Computed values

Within PBEsol, YIn$_4$P$_5$ (space group I$\bar{4}$m2, No. 119) is found to have an electron effective mass m* of 0.09 mₑ.

Within PBEsol, ordered Ge$_{0.5}$Sn$_{0.5}$O$_2$ (space group Cc, No. 9) is found to have a cell volume per atom of 18.8 Å³/atom.

Within HSE06, V$_3$Nb$_5$ (space group P4/mmm, No. 123) (constrained to the V$_3$Mo$_5$ lattice) is found to have a density of states within about 0.2 eV of the Fermi energy of 1.149 states/eV per atom.

Ge7Sn (space group Cm) was studied in HSE06, where its computed bandgap equals 0.00 eV. Experiment gives Ge7Sn (alloy, Fd-3m) a band gap of 0.49 eV (film, 4 K, photoluminescence peak).

Within PBEsol, BaRhCl$_6$ (space group R$\bar{3}$m, No. 166) is found to have a net magnetization of 0.09 μ_B/atom.

Within r²SCAN+D3(BJ)-ATM, ScAgSe$_2$ (space group R3m, No. 160) is found to have an average high-frequency dielectric constant of 8.417 and an orientationally averaged refractive index in the long-wavelength limit of 2.901.

LiBiTi$_2$O$_6$ (space group P4mm, No. 99) was studied in vdW-DF3-opt1, where its cell volume per atom equals 12.4 Å³/atom.

Within LDA, Ti$_3$RuCN$_3$ (space group R3m, No. 160) (constrained to the Ti$_3$NbCN$_3$ lattice) is found to have a density of states within about 0.2 eV of the Fermi energy of 0.508 states/eV per atom.

Within PBEsol, TaNi$_5$Al$_4$ (space group P4/mmm, No. 123) is found to have a computed bandgap of 0.00 eV.

Within WC, CaAgBi (space group P6$_3$mc, No. 186) is found to have a computed bandgap of 0.00 eV.

Within vdW-DF3-opt1, CaZnO2 (space group Cmcm) is found to have a cell volume per atom of 12.2 Å³/atom.

Within SevenNet-l3i5 (machine-learned potential), PbGa$_2$S$_2$Se$_2$ (space group Cccm, No. 66) (remark: without LO-TO splitting) is found to have a highest optical phonon frequency at Γ of 350 cm^-1.

Within optB88-vdW, Li$_2$RhO$_2$F (space group P$\bar{3}$m1, No. 164) is found to have a lowest zone-center optical phonon frequency (negative if imaginary) of 124.5 cm^-1.

MgGa$_2$Ge (space group P4/mmm, No. 123) was studied in r2SCAN (remark: doubtful: it relaxed to a cell whose proportions differ from the given one's by over 8%), where its cell volume per atom equals 18.1 Å³/atom.

Sr$_3$Al$_2$As$_4$ (space group C2/c, No. 15) (-0.75% biaxial strain parallel to (100)) was studied in r2SCAN, where its a equals 13.61 Å, its unit-cell edge length b equals 10.39 Å, its lattice parameter c equals 6.800 Å, its D$_{calc}$ equals 4.257 g/cm^3, its average nearest-neighbor distance equals 2.671 Å and its d$_{min}$(As–first shell) equals 2.460 Å. Measurements on unstrained Sr3Al2As4 (monoclinic, C2/c) find a density of 4.259 g/cm³ (200 K, from X-ray cell).

Within LDA, LiZrRhPb (space group F$\bar{4}$3m, No. 216) is found to have a lowest zone-center optical phonon frequency (negative if imaginary) of 151.8 cm^-1.